Computed values

compound; space group; theory; energy of formation [eV/atom]; measured
orthorhombic dicalcium silicide; -; r2SCAN; -0.55; formation enthalpy = -168 kJ/mol (powder, 298 K, Knudsen effusion mass spectrometry and microbalance)
Bi2Na3Se6V; C2/m; r²SCAN+rVV10; -0.93; -